Simulation summary

## orthorhombic HgAsP in Pna2_1
r2SCANh results
static εr: 15.4

## MnSiP5 in C2/m
r2SCAN meta-GGA results
static εr: 22.0

## KNa2PO4 in P21/c
r2SCAN meta-GGA results
static εr: 6.8

## rhombohedral Al3GaO6 in R-3
r2SCANh results
static εr: 10.7

## Sr2TiTa2WO12 in P3
HSE06 hybrid DFT results
static εr: 18.0

## CaGa4O7 in C2/c
r2SCANh results
static εr: 9.6

## trigonal molybdic anhydride (MoO3) in P31c
HSE06 hybrid DFT results
static εr: 14.5
experiment: MoO3 (phase not stated): static permittivity = 12 (77 K, at 10 kHz)

## orthorhombic TaTi2FeO8 in Cmmm
r2SCAN+U, with PBEsol+U's ε∞ results
static εr: 92.9

## monoclinic Ti3Al2MgO10 in Cm
r2SCAN meta-GGA results
static εr: 17.6

## rhombohedral SrGeB2O6 in R-3
r2SCAN meta-GGA results
static εr: 9.0

## orthorhombic Be2GaO5B in Imma
r2SCAN meta-GGA results
static εr: 12.9

## rhombohedral Sn2BaLi2Te4 in R-3m
r2SCAN+rVV10 results
static εr: 43.4

## trigonal AgThLiAs2 in P3m1
HSEsol results
static εr: 21.1

## orthorhombic Ti2CaO5 in Pbam
r2SCANh results
static εr: 27.1

## trigonal yttrium titanium tantalum oxide (YTiTaO6) in P3
r2SCANh results
static εr: 30.2
experiment: YTiTaO6 (alloy, Pbcn): static permittivity = 22.1 (98% dense, microwave post resonator)

## tetragonal BeSiP2 in P-4m2
r2SCAN meta-GGA results
static εr: 9.8